DFT results

AM05 predicts that KGaTe2 (I-42d) has a volume of 36.7 Å³ per atom.
HSE06+D3 gives ClHSTi (R3m, rhombohedral) (-0.8% biaxial strain parallel to (0001)) a strain normal to the (0001) plane of 0.199 %.
PET-OMat-S (machine-learned potential) predicts that ordered HfSi1.25Ge0.75 (Cm, monoclinic) has a lowest optical phonon at the zone centre (negative if imaginary) of 88.41 cm⁻¹.
MACE-MPA-0 (machine-learned potential) gives Al3Pt7 (C2/m, monoclinic) a lowest optical phonon at the zone centre (negative if imaginary) of 56.39 cm⁻¹.
DFT (LDA) predicts that CoTi (Pnma, orthorhombic) (remark: doubtful: it includes the strain energy of another functional's geometry) has a formation energy of -0.38 eV per atom. In the lab, CoTi (Pm-3m) shows a formation enthalpy of -82.6 kJ/mol (298 K, direct synthesis calorimetry).
PET-OMat-S (machine-learned potential) predicts that Cu2Te3Zr (Imm2, orthorhombic) has a volume of 29.2 Å³ per atom.
DFT-HSE06 predicts that ordered Ba0.75Ca0.25S (P4/mmm, tetragonal) (in the unit cell of Ba3CaSe4) has a bulk modulus of 27 GPa.
WC predicts that BaSrIn2 (R3m) has a formation energy of -0.40 eV per atom.
DFT-r2SCAN gives OsIn3 (P42/mnm) a volume of 22.8 Å³ per atom.
DFT-HSE06 predicts that GeLi2Se4Zn (I-42m, tetragonal) (in the unit cell of Li2ZnGeS4) has a mean distance to the nearest neighbour of 2.328 Å and a mean distance from the Se site to its 4 nearest neighbours of 2.345 Å.
AM05 gives BFe (Pnma, orthorhombic) a calculated band gap of 0.00 eV. Experimentally, BFe (Pnma) has a band gap of 0 eV (a metal, no gap).
DFT-PBEsol gives Ti2TaNbCo12 (P4/mmm) (-1.6% uniaxial strain along [100]) a density of states within about 0.4 eV of the Fermi level of 1.244 states/eV per atom, an energy relative to the unstrained cell of 2.141 meV/atom and a uniaxial stress, positive in tension of -3.648 GPa.
DFT-PBEsol gives CaSn2Te3 (P-3m1, trigonal) (+2% biaxial strain parallel to (0001)) an electron effective mass of 0.16 electron masses.
MEAM (force field) predicts that CuPt7 (Fm-3m, cubic) (+1% [111] uniaxial strain) has a volume of 14.8 Å³ per atom. Experiment gives unstrained CuPt7 (Fm-3m) a volume of 14.77 Å³/atom (diffraction).
DFT-PBEsol predicts that AlFeOsTi (F-43m, cubic) has a magnetic moment of 0.21 μB per atom.
DFT (LDA) predicts that Co3Ti5 (P4/mmm, tetragonal) (under 3 GPa) (remark: doubtful: the result may owe much to the strain of another method's geometry) has a magnetic moment of 0.03 μB per atom.
DFT-PBEsol predicts that Ta3TiV2Pt2 (I4mm) has a formation energy of -0.38 eV per atom.
PET-OMAD-S (machine-learned potential) gives Ir4MoNi2W5 (Cm, monoclinic) a volume of 14.3 Å³ per atom.
rVV10 gives C2H2BClF3N (P-1, triclinic) (under 1.5 GPa) (remark: without LO-TO splitting) a highest zone-center phonon of 3078 cm⁻¹.
optPBE-vdW gives MnFePd2Ni4 (Pmm2) (remark: doubtful: it includes the strain energy of another functional's geometry) a formation energy of -0.08 eV per atom.
DFT-HSE06 predicts that Al3CNP2Si (Pm, monoclinic) (Pm ordered phase, 46% dissimilar pairs) has a lattice constant a of 5.515 Å, a lattice constant b of 3.380 Å, a lattice constant c of 6.211 Å, a density of 2.825 g/cm³ and a mean distance to the nearest neighbour of 2.015 Å.
DFT-r2SCAN gives LaBiAl2O6 (P4/mmm) an electron effective mass of 0.44 electron masses.
DFT-PBEsol predicts that GeSi5 (C222, orthorhombic) (+1.5% biaxial strain parallel to (001)) has a volume of 20.8 Å³ per atom.
SevenNet-0 (machine-learned potential) gives SSeSn4Te2 (C2/m, monoclinic) a lowest optical phonon at the zone centre (negative if imaginary) of -64.92 cm⁻¹.
DFT-PBEsol predicts that Na2InBiI6 (R3) (+1% biaxial strain in the (0001) plane) (remark: doubtful) has an electron effective mass of 0.55 electron masses.
v2-sregTM gives C4SiTa2Ti (P3m1, trigonal) (P3m1 ordered phase, 30% dissimilar pairs) a density of states within about 0.4 eV of the Fermi level of 0.353 states/eV per atom.
DFT-r2SCAN gives Al5Rh2Ti (Cm, monoclinic) (-1.6% [001] uniaxial strain) a longest distance from Ti to its first shell of neighbours of 3.364 Å and a mean transverse strain of 0.588 %.
DFT-r2SCAN predicts that MnFe3 (P-6m2) (remark: doubtful: it includes the strain energy of another functional's geometry) has a formation energy of 0.60 eV per atom.
DFT-PBEsol predicts that B6NP5 (Pmm2, orthorhombic) (+3% biaxial strain parallel to (001)) has an onset of strong absorption (10 per μm) of 3.377 eV, a reflectance at 589 nm of 29.01 %, a refractive index at 589 nm of 3.332, an extinction coefficient at 589 nm of 0.088, a refractive index at 193 nm of 2.873 and an extinction coefficient at 193 nm of 3.555.
DFT-r2SCAN predicts that AlGa2GdNi4 (R-3m, rhombohedral) has a magnetic moment of 0.89 μB per atom.
HSEsol gives Ni3In (P63/mmc) (-0.8% uniaxial strain along [0001]) a calculated band gap of 0.00 eV. Experiment gives unstrained Ni3In (P63/mmc) a band gap of 0 eV (a metal, no gap).
PBEsol+DMFT predicts that Al2Co3 (R-3m, rhombohedral) has a largest lasting moment of a d shell in the paramagnet of 0.769 μB, a largest instantaneous moment of a d shell of 1.542 μB and a mass enhancement of the quasiparticles of 2.397.